DFT results

AlBNP in P$\bar{6}$m2, no. 187 by r2SCAN+D3(BJ) → effective mass of electrons 0.23 m_0
SrMg$_{4}$Zr in P$\bar{6}$m2, no. 187 by SevenNet-l3i5 (machine-learned potential) → C$_{44}$ 12.01 GPa
KMo2AgC2 in P-6m2 by RPBE → density of electronic states g(E) within roughly 0.2 eV on either side of the Fermi level 0.655 states/eV per atom
ScYN$_{2}$ in P4/mmm, no. 123 by DFT (LDA) → atomic volume 13 Å³/atom
magnesium tantalate in P4$_{2}$/mnm, no. 136 by DFT-PBEsol → atomic volume 11 Å³/atom; vs experimental value: volume 11.38 Å³/atom (diffraction)
Na6SiWO8 in P2, -1% biaxial strain in the (100) plane by DFT (LDA) (remark: doubtful) → m$_{h}$* (harmonic average over directions) 2.737 m_0
TiLi$_{2}$Al in Fm$\bar{3}$m, no. 225 by PET-OMat-S (machine-learned potential) → atomic volume 15 Å³/atom
ZrMnC in I$\bar{4}$m2, no. 119 by DFT-PBEsol → density of electronic states g(E) within roughly 0.2 eV on either side of the Fermi level 0.823 states/eV per atom, degree of spin polarisation around E$_{F}$ 9.12 %, largest atomic spin magnetic moment 2.064 Bohr magnetons
MnFe4Co3 in Pm by DFT-r2SCAN → net magnetization 2.4 Bohr magnetons per atom
SnSc2Te4 in I-4m2, at 4 GPa by PET-MAD-S 1.6 (machine-learned potential) → atomic volume 29 Å³/atom
SnGe in P6$_{3}$mc, no. 186, ε_[11$\bar{2}$0] = +0.8%, uniaxial by GFN1-xTB (tight binding) → atomic volume 28 Å³/atom
Cd$_{2}$SSe in P3m1, no. 156 by PBE+D3(BJ) → atomic volume 27 Å³/atom
Ir$_{2}$PtCuAl$_{4}$ in Pm, no. 6, ε_[100] = -2%, uniaxial by DFT-PBE → atomic volume 14 Å³/atom
manganese titanate-II, +1.5% equibiaxial strain in (0001) by MACE-MPA-0 (machine-learned potential) → E(ε) − E(0) 5.285 meV/atom, avg. in-plane stress (+ = tension) 4.860 GPa
LaYN$_{2}$ in C2/m, no. 12, +1.5% [010]/[001] shear strain by PET-MAD-S 1.6+D3(BJ) (machine-learned potential) → E(ε) − E(0) 1.101 meV/atom, shear stress 1.411 GPa
MgTiGeO5 in Amm2, +2.4% biaxial strain in the (010) plane by HSEsol → calculated minimum direct energy gap 4.420 eV
W$_{2}$S$_{3}$Se in P3m1, no. 156, -1% equibiaxial strain in (0001) by PBE+D3(BJ) (remark: without LO-TO splitting) → ω$_{max}$(Γ) 435 cm-1
GeSiO$_{4}$ in C2, no. 5 by DFT-r2SCAN → calculated electronic band gap 5.0 eV
rock-salt lanthanum antimonide in Fm$\bar{3}$m, no. 225 by DFT-PBEsol → density of electronic states g(E) within roughly 0.2 eV on either side of the Fermi level 0.156 states/eV per atom, average band velocity magnitude at E$_{F}$ 5.184 10⁵ m/s
monoclinic WO3 in P21/c, +0.8% biaxial strain in the (001) plane by DFT-PBEsol → atomic volume 14 Å³/atom; vs experimental value: unstrained WO3 (P21/c): volume 13.24 Å³/atom (diffraction)
Fe$_{3}$Co$_{2}$Mn in P4/mmm, no. 123, -1% equibiaxial strain in (001) by DFT-PBE → atomic volume 11 Å³/atom
Ga3Al2B3N8 in Pmm2 by PBEsol+D3(BJ) → calculated electronic band gap 1.9 eV
AuAgSn$_{3}$ in C2, no. 5 by r2SCAN+rVV10 (remark: doubtful) → density of electronic states g(E) within roughly 0.2 eV on either side of the Fermi level 0.407 states/eV per atom
Pb$_{2}$HfTiO$_{6}$ in P4mm, no. 99, ε_[001] = -0.5%, uniaxial by DFT-PBEsol → calculated electronic band gap 2.4 eV